{"compound": "LaBiAl2O6", "space_group": "Imm2", "system": "-3% uniaxial strain along [100]", "method": "HSE06", "volume [Å³ per atom]": 10.7}
{"compound": "Cl2 Hf1 I4 Rb2", "space_group": "C2/m", "system": "ε_[100] = +0.5%, uniaxial", "method": "PBEsol", "remark": "without LO-TO splitting", "ω_max(Γ) [1/cm]": 290}
{"compound": "Ba2GeSiN4", "space_group": "I-4", "method": "optB88-vdW", "volume [Å³ per atom]": 15.6}
{"compound": "Sr2IrNiO6 (strontium iridium nickel oxide)", "space_group": "I4/m", "method": "HSE06", "largest local spin magnetic moment μ_spin [μB]": 1.790}
{"compound": "PdPt5Ag2", "space_group": "Immm", "system": "+1.6% uniaxial strain along [001]", "method": "LDA", "average DOS within approximately ±0.2 eV of the Fermi level [states/eV per atom]": 0.981}
{"compound": "Sc3AlO6 (scandium aluminum oxide)", "space_group": "P-3m1", "method": "SevenNet-l3i5 (machine-learned potential)", "Voigt–Reuss–Hill shear modulus [GPa]": 37.14, "polycrystalline Young's modulus (Hill) [GPa]": 103.3, "elastic modulus C11 [GPa]": 232.4, "elastic modulus C12 [GPa]": 206.4, "elastic modulus C13 [GPa]": 78.72, "elastic modulus C33 [GPa]": 244.2}
{"compound": "ZnTe", "space_group": "P63mc", "system": "at 2 GPa", "method": "PBEsol", "remark": "without LO-TO splitting", "ω_max(Γ) [1/cm]": 211, "measured": "ZnTe (zinc blende, F-43m) at ambient pressure: highest zone-centre phonon 177 cm⁻¹ (single crystal, 300 K, off-resonance Raman)"}
{"compound": "LiO8", "space_group": "C2/m", "method": "rVV10", "lattice parameter a [Å]": 7.879, "cell length b [Å]": 6.016, "length of lattice vector c [Å]": 4.153, "density ρ [g cm⁻³]": 2.434, "avg. NN distance rNN [Å]": 1.340, "angle between the a and c axes of the conventional cell [deg]": 110.7}
{"compound": "C4 Si1 Ta2 V1", "space_group": "P3m1", "method": "r2SCAN", "density ρ [g cm⁻³]": 8.094, "avg. NN distance rNN [Å]": 1.966, "lattice parameter a [Å]": 3.259, "length of lattice vector c [Å]": 10.91, "mean distance d_avg of the 4 nearest atoms from the V site [Å]": 1.977}
{"compound": "intermetallic Al2ScPd3", "space_group": "P4/mmm", "method": "WC", "average DOS within approximately ±0.2 eV of the Fermi level [states/eV per atom]": 0.477}
{"compound": "intermetallic ZrAgGa2", "space_group": "P4/mmm", "method": "HSE06", "average DOS within approximately ±0.2 eV of the Fermi level [states/eV per atom]": 0.279, "Fermi velocity averaged over the Fermi surface [10⁵ m/s]": 7.775}
{"compound": "rhombohedral KNbO3", "method": "PBEsol", "largest normal-mode wavenumber at the simulation cell's Brillouin-zone center [1/cm]": 887.9}
{"compound": "MgAgCl3 (magnesium silver chloride)", "space_group": "P-31m", "system": "+2.4% (11-20) biaxial strain, out-of-plane dimension fixed", "method": "PBEsol", "softest optical mode frequency at q = 0 (negative if unstable) [1/cm]": 38.63, "direction-averaged optical dielectric constant": 3.419, "directionally averaged long-wavelength refractive index": 1.849}
{"compound": "intermetallic Hf2V3Co", "space_group": "R-3m", "system": "ε_[11-20] = -1%, uniaxial", "method": "PBEsol", "volume [Å³ per atom]": 15.0}
{"compound": "FrRbTiCl6 (francium rubidium titanium chloride)", "space_group": "F-43m", "method": "PBEsol", "VRH Poisson's ratio": 0.283, "longitudinal sound speed in the polycrystalline material [km s⁻¹]": 2.345, "polycrystalline transverse sound velocity [km s⁻¹]": 1.289, "θD from the mean sound velocity [K]": 139.2}
{"compound": "W4CuGa", "space_group": "I422", "method": "MACE-MPA-0 (machine-learned potential)", "Voigt–Reuss–Hill shear modulus [GPa]": 84.05, "polycrystalline Young's modulus (Hill) [GPa]": 230.4, "elastic modulus C11 [GPa]": 371.2, "elastic modulus C12 [GPa]": 275.1, "elastic modulus C13 [GPa]": 240.5, "elastic modulus C33 [GPa]": 423.8}